DFT results

crystal & symmetry & system & method & remark & V/N [Å³/atom] & measured \\
\hline
L10 NiFe & P4/mmm & - & MACE-MPA-0 (machine-learned potential) & - & 11.4 & volume = 11.49 Å³/atom (diffraction) \\
NaBeP & P4/nmm & - & DFT (LDA) & - & 15.0 & - \\
BaRhSbO6 & P312 & - & HISS & - & 15.1 & - \\
Mg3HgO4 & P3m1 & - & vdW-DF3-opt1 & - & 13.1 & - \\
GaAlN2 & Pmc21 & -3% biaxial strain in the (001) plane & DFT-PBEsol & - & 10.4 & - \\
Pb$_4$GeSn$_3$ & Cmm2, #35 & - & DFT-r2SCAN & - & 36.9 & - \\
BiTlF$_6$ & R$\bar{3}$, #148 & - & DFT-r2SCAN & doubtful: it relaxed to a cell whose proportions differ from the given one's by over 8% & 17.4 & - \\
C40 VSi$_2$ & - & - & DFT-r2SCAN & - & 12.5 & volume = 12.82 Å³/atom (diffraction) \\
TlSe-type InGaTe$_2$ & - & (110) in-plane biaxial strain of +1% & PET-MAD-S 1.6 (machine-learned potential) & - & 31.2 & - \\
ZrRu$_4$Zn$_2$Ge & P4/mmm, #123 & - & DFT-PBEsol & - & 14.1 & - \\
Hg$_5$SSe$_3$Te & R3m, #160 & - & DFT (LDA) & - & 28.6 & - \\
Cs2SeI4 & I4/mmm & - & DFT (LDA) & - & 45.5 & - \\
LiTaOsGe & F$\bar{4}$3m, #216 & - & mBEEF & - & 13.8 & - \\
PbSn$_3$Se$_4$ & Cmmm, #65 & - & DFT-PBEsol & - & 26.8 & - \\
SnIn$_2$Te$_4$ & R$\bar{3}$m, #166 & - & DFT (LDA) & - & 30.0 & - \\
Ag2InAlO2Se2 & P1 & - & MACE-MPA-0 (machine-learned potential) & - & 21.1 & - \\
HfZrW$_4$ & F$\bar{4}$3m, #216 & - & mBEEF & - & 17.8 & - \\
PbCd$_2$Te$_3$ & Cc, #9 & - & PET-OMat-S (machine-learned potential) & doubtful: it relaxed to a cell whose proportions differ from the given one's by over 8% & 40.1 & - \\
PbHgSeTe & Cm & - & DFT-r2SCAN & - & 33.3 & - \\
HfNi$_4$Ga & Cmmm, #65 & - & SevenNet-0 (machine-learned potential) & - & 13.2 & - \\
CaMgSe2 & P4/mmm & -0.5% biaxial strain in the (100) plane & PBEsol+D3 & - & 22.5 & - \\
ScTaO4 & C2/m & - & r2SCAN+D3(BJ)-ATM & - & 13.6 & - \\
Co3GaAl2 & P4/mmm & - & HSEsol & - & 10.9 & - \\
CuAgHgGeS$_4$ & I$\bar{4}$, #82 & - & DFT (LDA) & - & 20.3 & - \\
CaAuO$_2$ & C2/m, #12 & - & MACE-MPA-0 (machine-learned potential) & - & 14.5 & - \\
Re$_2$STe$_3$ & P$\bar{3}$m1, #164 & - & rVV10 & - & 24.5 & - \\
GaAl$_4$AsSb$_4$ & R3m, #160 & (0001) in-plane biaxial strain of -3% & DFT-r2SCAN & - & 26.9 & - \\
SiGe & Imm2, #44 & - & Tersoff (force field) & - & 22.7 & - \\
FeCu$_3$ & P4/mmm, #123 & - & DFT-r2SCAN & - & 11.8 & - \\
4H-SnS$_2$ & P6$_3$mc, #186 & (0001) in-plane biaxial strain of +1.5% & rev-vdW-DF2 & - & 23.4 & - \\
RhNiZn2 & Fm-3m & - & DFT-PBEsol & - & 12.4 & - \\
Al & - & - & PET-OMAD-S (machine-learned potential) & - & 16.2 & volume = 16.41 Å³/atom (diffraction) \\